According to PET-OMat-S (machine-learned potential), Nb7Mn6 (R-3m, No. 166) has a formation energy per atom of -0.07 eV atom⁻¹.
At the DFT-PBEsol level, Cs3Ag3As2 (R-3m) shows a formation energy per atom of -0.34 eV atom⁻¹.
According to DFT (r2SCAN), Ba2Sr6Au (Fm-3m, No. 225) has a formation energy per atom of -0.21 eV atom⁻¹.
According to DFT-PBEsol, RbNa2ReO4 (I-4, No. 82) has a formation energy per atom of -1.63 eV atom⁻¹.
At the hybrid DFT (HSE06) level, Bi3As5Se12 (Pm, No. 6) shows a formation energy per atom of -0.18 eV atom⁻¹.
At the PET-OMat-S (machine-learned potential) level, Cu2GeS2Te (Imm2) shows a formation energy per atom of -0.24 eV atom⁻¹.
At the GAM level, Ga4Al3P3Sb4 (R3m, No. 160) shows a formation energy per atom of 0.05 eV atom⁻¹.
At the hybrid DFT (HSE06) level, TiHf8 (P6/mmm) shows a formation energy per atom of 0.10 eV atom⁻¹.
According to rev-vdW-DF2, CdMn2Br6 (C2/m) has a formation energy per atom of -1.00 eV atom⁻¹.
According to hybrid DFT (HSE06), ScTe (P4/nmm) (remark: doubtful: it includes the strain energy of another functional's geometry) has a formation energy per atom of -1.28 eV atom⁻¹.
According to DFT-PBEsol, ZnMoN2 (P63mc, No. 186) has a formation energy per atom of -0.44 eV atom⁻¹.
At the r2SCAN+D4 level, LiCN4H2O (P-1, No. 2) shows a formation energy per atom of -0.48 eV atom⁻¹.
According to r2SCAN+rVV10+SOC, Ru2PtGa3 (P4/mmm, No. 123) has a formation energy per atom of -0.45 eV atom⁻¹.
According to r2SCAN+rVV10, MgBeSn2P4 (I-4, No. 82) (remark: doubtful: it includes the strain energy of another functional's geometry) has a formation energy per atom of -0.32 eV atom⁻¹.
At the BEEF-vdW level, ordered SrPtSb1.5As0.5 (Amm2, No. 38) (remark: doubtful: it includes the strain energy of another functional's geometry) shows a formation energy per atom of -0.72 eV atom⁻¹.
At the DFT (LDA) level, ordered In0.6Al0.2Ga0.2P (C2221, No. 20) (remark: doubtful: it includes the strain energy of another functional's geometry) shows a formation energy per atom of -0.31 eV atom⁻¹.
According to SevenNet-l3i5 (machine-learned potential), PdGaAl (I4mm) has a formation energy per atom of -0.53 eV atom⁻¹.
According to rev-vdW-DF2, Mn3FeCo4 (Pmm2, No. 25) (remark: doubtful: it includes the strain energy of another functional's geometry) has a formation energy per atom of -0.01 eV atom⁻¹.
According to DFT (LDA), GeBiSbTe4 (Cm, No. 8) (remark: doubtful: it includes the strain energy of another functional's geometry) has a formation energy per atom of -0.12 eV atom⁻¹.
At the DFT (LDA) level, Zn3Al2Si3N8 (Pm) (remark: doubtful: it includes the strain energy of another functional's geometry) shows a formation energy per atom of -0.88 eV atom⁻¹.
At the PET-OMat-S (machine-learned potential) level, CoAl3 (P42/mnm, No. 136) shows a formation energy per atom of -0.39 eV atom⁻¹. Experimentally, CoAl3 (phase not stated) has a formation enthalpy of -36.4 kcal/mol (298 K).
At the MS0 level, RhAl3 (P63/mmc, No. 194) (remark: doubtful: it includes the strain energy of another functional's geometry) shows a formation energy per atom of -0.70 eV atom⁻¹.
According to DFT-PBEsol, Sn5Se4 (P21/c, No. 14) has a formation energy per atom of -0.32 eV atom⁻¹.
At the PET-OMAD-S (machine-learned potential) level, In5CP4 (I4/m) shows a formation energy per atom of 0.32 eV atom⁻¹.
At the GAM level, ordered Hf0.5Ti0.5NiSi (R3m, No. 160) shows a formation energy per atom of -0.52 eV atom⁻¹.
At the BEEF-vdW level, Ag2GeS3 (Imm2, No. 44) (remark: doubtful: it includes the strain energy of another functional's geometry) shows a formation energy per atom of -0.24 eV atom⁻¹. As measured, Ag2GeS3 (Cmc21) has a formation enthalpy of -198 kJ/mol (298 K, EMF).
At the DFT-PBEsol level, LuCuPbSe3 (Cmcm, No. 63) shows a formation energy per atom of -0.97 eV atom⁻¹.
According to DFT (LDA), Ta2W3Mo2 (R-3m, No. 166) (remark: doubtful: it includes the strain energy of another functional's geometry) has a formation energy per atom of -0.12 eV atom⁻¹.
According to DFT-PBEsol, Cu2GeSe3 (Cc) has a formation energy per atom of -0.22 eV atom⁻¹. In experiments on it, the formation enthalpy is -173.9 kJ/mol (powder, 298 K, EMF with a solid Cu+ electrolyte).
At the hybrid DFT (HSE06) level, Sr2AgGa (P4/mmm, No. 123) (remark: doubtful: it includes the strain energy of another functional's geometry) shows a formation energy per atom of -0.26 eV atom⁻¹.
At the GAM level, Ti5WRu6 (Immm, No. 71) (remark: doubtful: it includes the strain energy of another functional's geometry) shows a formation energy per atom of -0.54 eV atom⁻¹.
According to MACE-MPA-0 (machine-learned potential), MgO (P63mc) has a formation energy per atom of -2.75 eV atom⁻¹. As measured, MgO (Fm-3m) has a formation enthalpy of -3.118 eV/atom (298 K, microcrystal).